DFT results

Q: What does PBEsol give for LiNbO3 (Cc) (at 12 GPa)?
A: The atomic volume is 9.7 Å³/atom.
As measured, LiNbO3 (R3c) at ambient pressure has a volume of 10.62 Å³/atom (300 K, diffraction).